* PuZn2 (space group P6/mmm): r2SCAN+SOC magnetic moment 1.74 μB per atom
* Ca4MgIn3 (space group R-3m): PET-OMat-S (machine-learned potential) bulk modulus 32 GPa
* C18H10Cl2O2Te2 (space group P2_1/c): rVV10 hole mass (harmonic mean over directions) 2.418 m_e, shear modulus (Hill average) 5.42 GPa, Young's modulus (Hill average) 14.50 GPa, Poisson's ratio (Hill average) 0.338
* Sc3Se2S2 (space group C2/m), -1% [010] uniaxial strain: PBEsol density of states within about 0.2 eV of the Fermi level 0.449 states/eV per atom, energy relative to the unstrained cell 0.751 meV/atom, uniaxial stress, positive in tension -1.030 GPa
* IrS2 (space group R-3m): HSE06+D3(BJ) calculated band gap 0.00 eV; vs experiment: IrS2 (orthorhombic, Pnma): optical gap 0.9 eV (polycrystal, p-type)
* TiGa2 (space group Cmmm), +2.4% [010] uniaxial strain: WC density of states within about 0.2 eV of the Fermi level 0.447 states/eV per atom
* NaLiRaSnTe4 (space group I-4): PET-MAD-S 1.6 (machine-learned potential) lowest optical phonon at the zone centre (negative if imaginary) 34.68 cm⁻¹
* NaCrS2 (space group P-3m1): HSE06 calculated band gap 2.46 eV
* A15 V3Au (space group Pm-3n), +1% [110] uniaxial strain: BLYP density of states within about 0.2 eV of the Fermi level 1.784 states/eV per atom
* Os6BSi2 (space group P-62m): r2SCAN density 17.61 g/cm³, mean distance to the nearest neighbour 2.356 Å, lattice constant a 6.879 Å, lattice constant c 2.780 Å, mean distance from the Os site to its first shell of neighbours 2.634 Å
* KHSe (space group P2_1/m): BEEF-vdW (remark: doubtful: it relaxed to a cell whose proportions differ from the given one's by over 8%) transverse speed of sound in a polycrystal 1.588 km/s, elastic Debye temperature 173.8 K
* Ba4Bi2S (space group I4/mmm), at 1.5 GPa: PBEsol hole mass (harmonic mean over directions) 0.421 m_e
* CoAgCu2 (space group Pmm2): LDA density of states within about 0.2 eV of the Fermi level 0.781 states/eV per atom, spin polarisation near the Fermi level -55.81 %, largest spin moment on one atom 1.616 μB
* CH6BF4N3 (space group R3m), at 4 GPa: LDA hole mass (harmonic mean over directions) 2.787 m_e
* BaCaF2 (space group R-3m): r2SCAN volume 26.3 Å³ per atom
* Ca5Ga2P4 (space group Cmce), at 6 GPa: PET-OMat-S (machine-learned potential) volume 23.9 Å³ per atom
* Mg2CuAlS4 (space group I-42m): MACE-MPA-0 (machine-learned potential) shear modulus (Hill average) 23.54 GPa, Young's modulus (Hill average) 62.76 GPa, elastic constant C11 79.47 GPa, elastic constant C12 53.14 GPa, elastic constant C13 53.80 GPa, elastic constant C33 84.81 GPa
* CoRhNiAg (space group Cmm2): HSE06 (remark: doubtful: it includes the strain energy of another functional's geometry) formation energy 0.16 eV per atom
* Cd4AsSe2I (space group Ama2): r2SCAN volume 31.2 Å³ per atom
* C20H18 (space group C2), +1.2% (001) biaxial strain: rVV10 hole mass (harmonic mean over directions) 3.296 m_e, energy relative to the unstrained cell 0.091 meV/atom, mean in-plane stress, positive in tension 0.141 GPa
* Mn2SiGe (space group P2_1), +0.8% (001) biaxial strain: PET-OMat-S (machine-learned potential) energy relative to the unstrained cell 1.297 meV/atom, mean in-plane stress, positive in tension 1.963 GPa
* Mn2BiSb3 (space group Fmm2): MACE-MPA-0 (machine-learned potential) bulk modulus 48 GPa
* Cs2UO2Cl4 (space group C2/m), +4.5% biaxial strain in the (010) plane: r2SCAN+SOC energy relative to the unstrained cell 9.048 meV/atom, mean in-plane stress, positive in tension 1.004 GPa
* La4BiTe3 (space group Cmmm): HSE12s volume 34.5 Å³ per atom
* Zr3Ir2RhAl3 (space group P-62m): PET-MAD-S 1.6 (machine-learned potential) (remark: without LO-TO splitting) highest zone-center phonon 323 cm⁻¹
* γ-InSe (space group R3m): LDA (remark: doubtful: it includes the strain energy of another functional's geometry) energy relative to the P63/mmc structure -1.26 meV/atom
* La3S4 (space group I-43d): PBEsol volume 22.8 Å³ per atom; vs experiment: volume 23.76 Å³/atom (diffraction)
* B20 MnSi, +0.5% [001] uniaxial strain: r2SCAN density of states within about 0.2 eV of the Fermi level 0.254 states/eV per atom, spin polarisation near the Fermi level -47.15 %, largest spin moment on one atom 2.270 μB; vs experiment: unstrained MnSi (B20, P213): ordered moment 0.4 μB (for Mn, approximate, low-temperature helical phase)
* TiTa2C (space group Cmmm): HSE06 (remark: doubtful: it includes the strain energy of another functional's geometry) formation energy -0.44 eV per atom
* IrPtAg3Al5 (space group P4mm): HSEsol density of states within about 0.2 eV of the Fermi level 0.235 states/eV per atom
* CO2-III (space group Cmce), at 4 GPa: r2SCAN+D3(BJ) lowest optical phonon at the zone centre (negative if imaginary) 94.66 cm⁻¹
* Hf4Zn2In5 (space group P2/m): PBEsol volume 19.9 Å³ per atom